Computed values

HSE gives Zn<sub>3</sub>MgO<sub>4</sub> (space group Cm) a calculated band gap E<sub>g</sub> of 3.08 eV. In the lab, Mg0.25Zn0.75O (alloy, wurtzite, P63mc) shows a band gap of 3.8 eV (film, 300 K, optical absorption).
HSE predicts that Sr4HfO6 (space group R-3c) has a calculated band gap E<sub>g</sub> of 5.37 eV.
HSE gives TaHf<sub>7</sub>O<sub>16</sub> (space group P1) a calculated band gap E<sub>g</sub> of 1.45 eV.
r²SCAN predicts that Rh<sub>5</sub>Ni<sub>5</sub>Nd<sub>2</sub> (space group Pmmm) (remark: 4f levels left out) has a calculated band gap E<sub>g</sub> of 0.00 eV.
G0W0 with spin-orbit coupling gives rhombohedral AlBiO<sub>3</sub> (space group R3c) a calculated band gap E<sub>g</sub> of 3.92 eV.
HSE predicts that B1 ZnS has a calculated band gap E<sub>g</sub> of 0.73 eV. Experimentally, ZnS (zincblende, F-43m) has a band gap of 3.7 eV (300 K).
DD-RSH-CAM with spin-orbit coupling gives MoCu<sub>2</sub>O<sub>4</sub> (space group Fddd) a calculated band gap E<sub>g</sub> of 3.53 eV.
r²SCAN gives Ni<sub>6</sub>Sc<sub>2</sub>Si (space group C2/m) a calculated band gap E<sub>g</sub> of 0.00 eV.
GW (G0W0@r2SCAN) gives CdRb<sub>2</sub>GeSe<sub>4</sub> (space group I-42m) (start: r²SCAN) a calculated band gap E<sub>g</sub> of 3.52 eV.
HSE gives ZnK2Te2 (space group Ibam, No. 72) a calculated band gap E<sub>g</sub> of 2.89 eV. As measured, it has a band gap of 3.0 eV (powder, optical).
HSE gives KY2AgS4 (space group Cmcm) a calculated band gap E<sub>g</sub> of 2.21 eV.
r²SCAN gives MgZn2-type Fe<sub>2</sub>Zr a calculated band gap E<sub>g</sub> of 0.00 eV.
G0W0 with spin-orbit coupling gives alpha-MoTe<sub>2</sub> a calculated band gap E<sub>g</sub> of 1.05 eV. When it is measured, the band gap is 1.0 eV (indirect, bulk).
rev-vdW-DF2 gives YBiTe3 (space group R3m) a calculated band gap E<sub>g</sub> of 0.94 eV.
HSE gives ZrGeTe<sub>3</sub> (space group C2/m) a calculated band gap E<sub>g</sub> of 0.00 eV.
r²SCAN predicts that Mg<sub>2</sub>BO<sub>3</sub>F (space group Pnma) has a calculated band gap E<sub>g</sub> of 5.43 eV.
evGW0 gives Li4Sn2Si3O12 (space group R-3c) a calculated band gap E<sub>g</sub> of 7.06 eV.
r2SCANh predicts that Bi3ScSi6O18 (space group P3) has a calculated band gap E<sub>g</sub> of 4.97 eV.
G0W0 with spin-orbit coupling predicts that HgMg<sub>2</sub>Se<sub>3</sub> (space group Cc) has a calculated band gap E<sub>g</sub> of 2.55 eV.
DD-RSH-CAM with spin-orbit coupling gives ZnMg<sub>2</sub>O<sub>3</sub> (space group Immm) a calculated band gap E<sub>g</sub> of 6.52 eV.
r2SCAN+rVV10 gives ScPtSn (space group P-62c) a calculated band gap E<sub>g</sub> of 0.00 eV.
HSE gives K2CuP (space group Cmcm) a calculated band gap E<sub>g</sub> of 1.88 eV.
HSE predicts that BiY<sub>3</sub>S<sub>6</sub> (space group P2<sub>1</sub>/m) has a calculated band gap E<sub>g</sub> of 2.66 eV.
r2SCANh predicts that Zn<sub>7</sub>Cd<sub>8</sub>TaSi<sub>16</sub>P<sub>32</sub> (space group I-4) has a calculated band gap E<sub>g</sub> of 0.68 eV.